DFT results

Formula  Symmetry  System  Method  ΔHf [eV per atom]  measured
TiRu4Al3  I4/mmm, no. 139  -  r2SCAN meta-GGA  -0.79  -
Mg2Ga2Te5  P-3m1, no. 164  -  r2SCAN+rVV10  -0.65  -
YZn2  Fd-3m  -  r2SCAN meta-GGA  -0.38  YZn2 (Imma): formation enthalpy -143.8 kJ/mol (powder, 298 K, zinc vapour pressure by dew point)
CuCdAlTe3  I-42d  -  r2SCAN+rVV10  -0.42  -
Sr2Sc2O5  Ima2, no. 46  -  r2SCAN+rVV10  -3.52  -
MgSnAsP  I212121  -  HSE06 hybrid DFT  -0.38  -
CaFe(CO3)2  P-1, no. 2  -  r2SCAN+U  -2.06  -
CaSc5Pd6  P4/mmm, no. 123  -  r2SCAN meta-GGA  -0.88  -
NaAg7Cd4Ge4S16  P1  -  r2SCAN meta-GGA  -0.50  -
Mo3Si4  I4/mmm, no. 139  -  r2SCAN meta-GGA  -0.41  -
Mo3Ir5  Amm2  -  r2SCAN meta-GGA  -0.35  -
CaNiIn2  Cmcm  -  DFT (PBEsol)  -0.41  -
Li3LaP2  P-3m1  -  r2SCAN meta-GGA  -1.16  -
CoAl2  Fd-3m, no. 227  -  r2SCAN meta-GGA  -0.39  -
K16Na16SiO3(TeO3)15  P3  -  r2SCAN meta-GGA  -1.63  -
arsenopyrite-type OsAsS  -  -  r2SCAN+rVV10  -0.45  -
La4Au2O  Cmce, no. 64  -  r2SCAN meta-GGA  -1.37  -
EuMgPd  Pnma, no. 62  -  r2SCAN+rVV10  -0.59  -
Ti2MoB2  P4/mbm, no. 127  -  r2SCAN meta-GGA  -0.72  -
Ni7SnB16O32  C2, no. 5  -  r2SCAN+U  -2.21  -
ZrTa5C6  C2/m, no. 12  -  r2SCAN meta-GGA  -0.76  -
Zr8Mo4O16(NO4)(PO4)7  P1  -  HSE06 hybrid DFT  -2.61  -
HfTa3C4  Pm-3m  -  r2SCAN meta-GGA  -0.80  -
CuHgInTe3  Cm, no. 8  -  HSE06+D3  -0.28  -
La4Pd8Pt12Si12H  Pm, no. 6  spin-restricted  r2SCAN meta-GGA  -0.89  -
MgZn4Te5  I-4m2  -  r2SCAN+rVV10  -0.62  -
Ti2Mn3Ge  P63/mmc  -  r2SCAN meta-GGA  -0.29  -
CaIrB  Cmce  -  r2SCAN meta-GGA  -0.64  -
Ba2ZnSn3  Fmmm, no. 69  -  r2SCAN meta-GGA  -0.65  -
Tb2MnIr3  P6_3/mmc, no. 194  -  r2SCAN meta-GGA  -0.84  -
TaCo3Ga2  P-3m1, no. 164  -  r2SCAN meta-GGA  -0.28  -
Bi8BeIr7O32  P1  -  r2SCANh  -1.00  -